Calculated properties

Q: What does PBEsol give for Bi₂AlIn (110) (space group I4̄2d, tetragonal) (4.6 Å film)?
A: The electron affinity χ is 3.69 eV.

Task: estimate the HSE12s result for the (010) surface of MgAuBiTe3 (space group P21/m) (8.8 Å film).
Answer: electron affinity χ 4.11 eV

In the lab, ZrSe2 (P-3m1) shows an electron affinity of 5.02 eV ((001) face, photoemission threshold minus known band gap).
Q: What does HSE06+D3 give for an ultrathin sheet of ZrSe₂ (space group R3̄m, rhombohedral) (2 layers)?
A: The electron affinity χ is 5.09 eV.

Task: estimate the vdW-DF-C09 result for BiMgS₂Br (100) (space group C2/m, monoclinic) (12.6 Å film).
Answer: electron affinity χ 3.99 eV

Q: What does r2SCAN give for the (11-20) surface of TlCoBiCl6 (space group P312) (13.4 Å film)?
A: The electron affinity χ is 4.74 eV.

Q: What does HSE06 give for SnCd₂GeP₄ (100) (space group I4̄, tetragonal) (11.6 Å film)?
A: The electron affinity χ is 3.82 eV.

Task: estimate the PBEsol result for an ultrathin sheet of Sn₂Se₃S.
Answer: electron affinity χ 5.37 eV

Experimentally, SnS (Pnma) has an electron affinity of 3.65 eV (single crystal, 300 K, XPS and IPES).
Q: What does HSE06 give for a sheet of SnS (space group Cmc21) (1 layer)?
A: The electron affinity χ is 2.91 eV.

Task: estimate the rev-vdW-DF2 result for an ultrathin sheet of InSnSbTe₄ (space group R3m, rhombohedral) (1 layer) (remark: doubtful).
Answer: electron affinity χ 5.04 eV

Q: What does HSE06 give for Au₂RbPSe₄ (010) (space group I222, orthorhombic) (12.0 Å film)?
A: The electron affinity χ is 3.21 eV.

Q: What does vdW-DF2 give for HgMgS₂ (100) (space group Pna2₁, orthorhombic) (14.2 Å film)?
A: The electron affinity χ is 4.41 eV.

Task: estimate the r2SCAN result for an ultrathin sheet of Bi₂Sb₂S₃Te₃.
Answer: electron affinity χ 4.58 eV

Q: What does HSE06 give for a zinc-on-indium substitution (Zn_In) in a sheet of InGeS₃ (1 in 8) (remark: doubtful: the k-mesh, or the interpolation on it, may be too coarse)?
A: The electron affinity χ is 6.53 eV.

Task: estimate the r2SCAN+D3(BJ)-ATM result for an ultrathin sheet of In₂S₃ (space group Pbam, orthorhombic) (1 layer).
Answer: electron affinity χ 4.30 eV

Q: What does rev-vdW-DF2 give for an ultrathin sheet of PbAt₂ (space group R3̄m, rhombohedral) (1 layer)?
A: The electron affinity χ is 4.04 eV.

Task: estimate the HSE12s result for VCrRbCl₆ (112̄0) (space group P312, trigonal) (6.2 Å film).
Answer: electron affinity χ 4.45 eV

Q: What does LDA give for an ultrathin sheet of MgPSe₃ (space group R3̄, rhombohedral) (3 layers)?
A: The electron affinity χ is 4.14 eV.

Q: What does r2SCAN give for a (101)-oriented film of Ra₂TeH₂ (about 8 Å thick (on the ordered crystal's own axes))?
A: The electron affinity χ is 0.50 eV.

Q: What does r2SCAN give for a (001)-oriented film of ZrLu₂O₅ (about 11 Å thick (on the ordered crystal's own axes), with Y for the outermost Lu)?
A: The electron affinity χ is 0.88 eV.

Q: What does r2SCAN+rVV10 give for a platinum-on-nickel substitution (Pt_Ni) in a sheet of NiSn₂F₆ (1 in 4)?
A: The electron affinity χ is 4.54 eV.

Q: What does r2SCAN+D3(BJ) give for an ultrathin sheet of W₂S₃Se (space group Pc, monoclinic) (1 layer) (remark: doubtful)?
A: The electron affinity χ is 3.65 eV.

Q: What does PBEsol give for ScSeS (010) (space group P1̄, triclinic) (9.6 Å film)?
A: The electron affinity χ is 4.21 eV.

Task: estimate the vdW-DF2 result for the (110) surface of CaPtAs (space group Pmc21) (11.7 Å film).
Answer: electron affinity χ 3.57 eV

Task: estimate the optB88-vdW result for a sheet of TeO3 (space group C2/m) (1 layer).
Answer: electron affinity χ 6.54 eV